[PET-MAD-S 1.6 (machine-learned potential)] defect chalcopyrite cadmium indium telluride, under an applied pressure of 1 GPa: volume = 35 Å3/atom; vs experiment: CdIn2Te4 (I-4) at ambient pressure: volume 34.10 Å³/atom (diffraction)